Computed values

We ran HSE on Pb2Se3 (C2/c, no. 15) and found that its calculated minimum direct band gap is 0.978 eV.
When InGa4AlP6 (Pmm2) (+3% uniaxial strain along [001], other dimensions held) is calculated with HSE, the calculated minimum direct band gap is 2.258 eV, the harmonic average of the effective mass of holes over crystal directions is 0.248 m₀, the elastic strain energy is 7.650 meV/atom and the uniaxial stress σ (positive in tension) is 3.907 GPa.
We ran HSE on cubic perovskite strontium hafnate and found that its calculated minimum direct band gap is 5.683 eV. When SrHfO3 (Pnma) is measured, the band gap is 6.1 eV (film, spectroscopic ellipsometry).
When PbTi3O7 (P21/m, no. 11) (+1.5% uniaxial strain along [010]) is calculated with HSE, the calculated minimum direct band gap is 3.640 eV.
We ran HSE on ZrSnS4 (P-4m2, no. 115) (-3% uniaxial strain along [001]) and found that its calculated minimum direct band gap is 1.891 eV, its elastic strain energy is 3.381 meV/atom and its uniaxial stress σ (positive in tension) is -1.443 GPa.
We ran HSE on LiSc2NbO6 (P21/c, no. 14) and found that its calculated minimum direct band gap is 5.180 eV and its harmonic average of the effective mass of holes over crystal directions is 6.568 m₀.
We ran M08-HX on GaBP2 (P3m1, no. 156) (+0.8% biaxial strain in the (11-20) plane) and found that its calculated minimum direct band gap is 3.612 eV.
We ran HSE on cadmium selenide (CdSe) (I-43m, no. 217) and found that its calculated minimum direct band gap is 1.971 eV and its median energy of optical excitations is 5.767 eV. In experiments on CdSe (wurtzite, P63mc), the band gap is 1.73 eV (at Γ).
When zirconium triselenide (ZrSe3) (P21/m, no. 11) (+2.25% shear strain between [010] and [100]) is calculated with rev-vdW-DF2 (remark: doubtful: the gap is so narrow that the bands may be crossed or inverted), the calculated minimum direct band gap is 0.454 eV.
When C2N2Te3 (Pnma, no. 62) (at 1 GPa) is calculated with HSE, the calculated minimum direct band gap is 2.229 eV.
We ran r2SCAN+SOC on LuAgMo2O8 (P-3m1) (at 15 GPa) and found that its calculated minimum direct band gap is 2.840 eV. As measured, LuAgMo2O8 (scheelite-type, I41/a) at ambient pressure has a band gap of 3.08 eV.
We ran HSE on MgZnC2N4 (R-3m) and found that its calculated minimum direct band gap is 4.317 eV.
When MgZnO2 (R3m, no. 160) is calculated with DD-RSH-CAM, the calculated minimum direct band gap is 5.215 eV. In experiments on MgZnO2 (alloy, P63mc), the band gap is 4.5 eV (film).
We ran GW (G0W0@HSE06) on MgZn2HgS4 (I-4, no. 82) and found that its calculated minimum direct band gap is 3.080 eV.
When Zn3CdGe4As6Sb2 (P1) is calculated with HSE, the calculated minimum direct band gap is 0.647 eV.
When Ag3PO4 (P-43n) is calculated with HSE, the calculated minimum direct band gap is 1.933 eV and the median energy of optical excitations is 10.61 eV.